According to r²SCAN+rVV10, Br3 In1 in C2/m, monoclinic (gap: G0W0, wavelength: 230, thickness: 500) has a calculated Kane energy at the minimum direct band gap of 1.48 eV. According to r²SCAN+rVV10, Hf1 Li2 O3 in C2/m, monoclinic has an electron DOS mass of 1.10 m_e, an effective electron mass mn* in the direction of lowest mass of 0.68 m_e, a heaviest principal electron mass of 2.00 m_e, a vertical energy gap from the conduction band edge to the next band up of 1.24 eV, a hole density-of-states effective mass of 6.01 m_e and a hole effective mass in the lightest direction of 1.12 m_e. According to r²SCAN+D4, Hf2 I4 N2 Pt1 in C2/m, monoclinic has an average volume per atom of 27.3 Å3/atom. At the DFT-r2SCAN level, Os2HfGa in Fm-3m shows a magnetic moment of 0.00 Bohr magnetons per atom. According to DFT-r2SCAN, Cd1 P5 Sn3 Y1 in R3m, rhombohedral has an energy width of the hyperbolic regime of 0.02 eV, a chroma C* of 4, a L* value of 76, an a* (redness/greenness) of 4, a b* component in CIE L*a*b* color space of -2 and a smallest principal plasma frequency ħω_p of 1.83 eV. At the DFT-r2SCAN level, Ge2O3 in R-3 shows a hole effective mass in the lightest direction of 0.64 m_e, an effective hole mass mh* along the direction of largest mass of 1.00 m_e, a splitting between the top two valence bands at the VBM of 1.98 eV, a minimum energy separation to the next conduction band for states near the CBM of 0.36 eV and a minimum VB1–VB2 splitting over states near the VBM of 1.80 eV. At the r²SCAN+rVV10 level, Ag2HgF4 in Pbam shows a formation enthalpy of -1.34 eV/atom. At the r²SCAN+rVV10 level, CsAg3S2 in C2/m shows a density ρ of 6.08 g/cm³, an energy relative to competing phases of -17 meV atom⁻¹ and a cohesive energy (E_coh) of 3.25 eV/atom. At the DFT-HSE06 level, Ba3SbI3 in Pm-3m shows a calculated electronic band gap of 1.39 eV. According to DFT-PBEsol, LiSc(CN2)2 in P2/m has a magnetic moment of 0.00 Bohr magnetons per atom. At the r²SCAN+rVV10 level, Ca2SbI in R-3m shows a minimum optical phonon frequency at q = 0 of 54 cm^-1 and a highest phonon frequency at Γ with the non-analytical term correction of 226 cm^-1. At the DFT-PBEsol level, N3 Nd2 Th1 in I4/mmm, tetragonal shows an average volume per atom of 16.7 Å3/atom. According to DFT-PBEsol, Al1 Cu4 Li1 in F-43m, cubic has a density ρ of 6.19 g/cm³ and a N(EF) of 0.43 per eV per atom. At the DFT-r2SCAN level, Bi1 Nb2 O8 Y1 in C2, monoclinic shows a hydrostatic piezoelectric coefficient dh of 3.3 pC/N, an algebraically smallest principal piezoelectric strain constant under a polar-axis field of -7.4 pC/N, a maximum shear-mode piezoelectric charge coefficient of 16.3 pC/N and a largest squared coupling factor of the thickness-shear mode of 1.9 %. According to DFT-HSE06, Br3 Cs1 Sn1 in Cmc21, orthorhombic has a calculated smallest direct gap of 4.06 eV. At the r²SCAN+rVV10 level, BaCdP2O7 in P-1 shows a density ρ of 4.79 g/cm³, an energy relative to competing phases of -23 meV atom⁻¹ and a cohesive energy (E_coh) of 5.42 eV/atom. At the r²SCAN+rVV10 level, As1 Cl3 P2 Si3 in P31m, trigonal shows an average volume per atom of 23.2 Å3/atom. According to DFT-r2SCAN, As2 Na2 Pd1 in Cmcm, orthorhombic has a formation enthalpy of -0.53 eV/atom. According to r²SCAN, of the electrons alone, at long wavelengths, F1 Lu1 O1 in R-3m, rhombohedral has a linear birefringence of 0.146 and a refractive index of 1.752. According to DFT-r2SCAN, C4 Nb4 Sn1 W1 in P-6m2, hexagonal has an average volume per atom of 12.8 Å3/atom. According to DFT-r2SCAN, As1 Li1 Si1 Ti1 in P4/nmm, tetragonal has a calculated electronic band gap of 0.00 eV. At the r²SCAN, from the Fermi surface level, Na1 O4 Pt3 in Pm-3n, cubic shows a ⟨ωp⟩ of 4.22 eV. At the r²SCAN+D4 level, Au1 Bi1 O2 in C2/c, monoclinic shows an average volume per atom of 18.6 Å3/atom. According to DFT-r2SCAN, Ir7 Y9 in R-3, rhombohedral has a calculated electronic band gap of 0.00 eV. At the Boltzmann equation in PET-MAD (on a structure that the potential relaxed and DFT didn't) level, RbCaAs in P4/nmm (temperature: 300) shows a mean phonon thermal conductivity κph at 300 K from the Peierls-Boltzmann equation with a learned interatomic potential of 1.50 W/m-K, a maximum directional lattice thermal conductivity κ_lat at T = 300 K (BTE with MLIP force constants) of 1.90 W/m-K, a LTC in the most thermally resistive direction at 300 K from the phonon Boltzmann equation with MLIP force constants of 0.80 W/m-K, a ratio of κL along the most conductive direction to that along the least conductive at 300 K (Boltzmann transport, ML interatomic potential) of 2.34, a directionally averaged lattice thermal conductivity κL of the isotopically pure crystal at 300 K from the phonon BTE with an ML potential of 1.50 W/m-K and an average phonon linewidth-to-frequency ratio at 300 K from the Boltzmann transport equation with a machine-learned interatomic potential of 3.5 %. When Al2 Fe1 Mn1 (alloy, Pm-3m) is measured, the saturation moment per atom is 0.4725 μB (5 K, vibrating sample magnetometry). At the DFT-PBE level, Al2 Fe1 Mn1 in Fm-3m, cubic shows a largest local moment of 2.25 μ_B, a saturation magnetic polarisation Js of 0.63 T, an absolute spin polarisation at the Fermi level of 85 % and a ferromagnetic stabilization energy relative to the lowest competing magnetic order of 13 meV per magnetic atom. According to DFT-r2SCAN, F3 Hg1 Rb1 in P21/m, monoclinic has an energy relative to competing phases of 69 meV atom⁻¹. As measured, Al2O3 (C2/m) has a volume of 9.37 Å³/atom (diffraction). At the DFT-r2SCAN level, theta-Al2O3 in C2/m shows an average volume per atom of 9.4 Å3/atom. At the DFT-r2SCAN level, KMg4BiAs2 in P4mm shows a density ρ of 3.76 g/cm³ and a cohesive energy (E_coh) of 2.64 eV/atom. At the DFT-HSE06 level, Bi2 Rb2 Sr1 Zn1 in I-4m2, tetragonal shows an average volume per atom of 45.1 Å3/atom. As measured, I1 O3 Rb1 (R3m) has a band gap of 4.0 eV (powder). At the DD-r²SCANH with spin-orbit coupling level, I1 O3 Rb1 in Cc, monoclinic shows a calculated electronic band gap of 6.21 eV. According to DFT-PBEsol, Li2 Mg1 Pb1 in Fm-3m, cubic has a ρ(300 K) for 8 nm × 8 nm wire of 33.6 uOhm cm.